| crystal | symmetry | system | theory | remark | result | measured |
|---|---|---|---|---|---|---|
| Sc2MnCuC | P4/mmm, #123 | - | HSE06 | not the ground state | density of states within about 0.2 eV of the Fermi level 0.286 states/eV per atom; spin polarisation near the Fermi level 28.49 %; largest spin moment on one atom 3.151 μB | - |
| Zr4N3 | R3m, #160 | -0.8% biaxial strain in the (0001) plane | LDA | doubtful: the average over energy may be far from the value at the Fermi level itself, and can even change the other way | density of states within about 0.2 eV of the Fermi level 0.613 states/eV per atom | - |
| GeBr2 | P-3m1, #164 | - | DD-RSH-CAM | - | theoretical band gap 3.28 eV | - |
| SnSiO3 | Cmcm | - | MGGAC | - | onset of strong absorption (10 per μm) 0.850 eV; reflectance at 589 nm 6.209 %; refractive index at 589 nm 1.214; extinction coefficient at 589 nm 0.525; refractive index at 193 nm 1.954; extinction coefficient at 193 nm 0.910 | - |
| BaPbAl4O8 | Pm, #6 | - | r2SCAN | - | lattice constant a 5.132 Å; lattice constant b 8.604 Å; lattice constant c 5.284 Å; density 4.724 g/cm³; mean distance to the nearest neighbour 1.856 Å; β of the conventional cell 119.0 ° | - |
| hexagonal ZrO | - | +1% biaxial strain in the (0001) plane | r2SCAN | - | theoretical band gap 0.00 eV | - |
| NiCo2Ir2ZnGa2 | P4mm, #99 | - | PBEsol | - | theoretical band gap 0.00 eV | - |
| 4H-Ge | P63/mmc | +1% uniaxial strain along [0001] | Tersoff (force field) | - | volume 22.8 Å³ per atom | unstrained Ge (Fd-3m): volume = 22.64 Å³/atom (298 K, diffraction) |
| YPt2B2C | I4/mmm, #139 | - | HSE06 | - | bulk modulus 220 GPa | - |
| ZrGaSn2 | I4/mmm | - | MS1 | - | density of states within about 0.2 eV of the Fermi level 0.649 states/eV per atom; mean Fermi velocity 4.733 10⁵ m/s | - |
| Mo4Rh8Co3Ni | Cm | - | r2SCAN | - | theoretical band gap 0.00 eV | - |
| ordered Sn0.25Ge0.75Se0.75Te0.25 | Amm2, #38 | +1% biaxial strain in the (100) plane | HSE06 | - | volume 25.4 Å³ per atom | - |
| Cd6S2SeTe3 | Cm | -2% biaxial strain in the (001) plane | Stillinger-Weber (force field) | - | volume 29.0 Å³ per atom | - |
| YTaPb | P4/nmm | - | r2SCAN+rVV10 | - | energy of formation -0.27 eV per atom | - |
| Cu2SiSe4 | I-42m, #121 | - | SevenNet-0 (machine-learned potential) | - | elastic constant C44 15.70 GPa; Poisson's ratio (Hill average) 0.366; longitudinal speed of sound in a polycrystal 3.204 km/s; transverse speed of sound in a polycrystal 1.475 km/s; elastic Debye temperature 174.5 K | - |
| MgGa2HfO6 | R3, #146 | +3% uniaxial strain along [0001], other dimensions held | PBEsol | - | energy relative to the unstrained cell 7.256 meV/atom; uniaxial stress, positive in tension 7.607 GPa | - |
| Pt5Cu2Al7 | Cmmm | -1.6% biaxial strain in the (001) plane | PET-OMat-S (machine-learned potential) | - | energy relative to the unstrained cell 2.132 meV/atom; mean in-plane stress, positive in tension -1.503 GPa | - |
| Cs2TaBr6 | P-3m1, #164 | - | r2SCAN | - | volume 35.2 Å³ per atom | - |
| YCrGa5 | P4/mmm, #123 | spins ferromagnetic | r2SCAN | - | volume 18.3 Å³ per atom | - |
| SiN2 | Pa-3 | +2.4% biaxial strain in the (001) plane | PBEsol | - | theoretical smallest direct gap 5.385 eV | - |
| C10H14O4Pt | P-1, #2 | -2.4% biaxial strain in the (001) plane, other dimensions held | rVV10 | - | mean electron mass 2.63 electron masses | - |
| Au2InPd7Sn2 | Cm | - | r2SCAN | - | shortest distance from In to its first shell of neighbours 2.744 Å; longest distance from In to its first shell of neighbours 3.225 Å | - |
| Mn2Au5Si | Pbam | - | LDA | - | net moment 1.04 μB per atom | - |
| ZrOs2Sn | Fm-3m | - | r2SCAN | doubtful | mean electron mass 0.63 electron masses | - |